revPBE+D3 gives BiSbSe2Te (R3m) (+1.5% biaxial strain in the (0001) plane) a volume of 29.9 Å³/atom.

DFT (PBEsol) predicts that Au (I4/mmm) has a volume of 17.4 Å³/atom. In the lab, Au (Fm-3m) shows a volume of 16.96 Å³/atom (diffraction).

DFT (PBE) predicts that orthorhombic AsGa₄P₃ (Amm2) (at 1.5 gigapascals) has a volume of 21.1 Å³/atom.

DFT (PBEsol) gives orthorhombic CoFe₂Mn (Cmmm) (under biaxial strain of +1.5% in the (100) plane) a volume of 11.0 Å³/atom.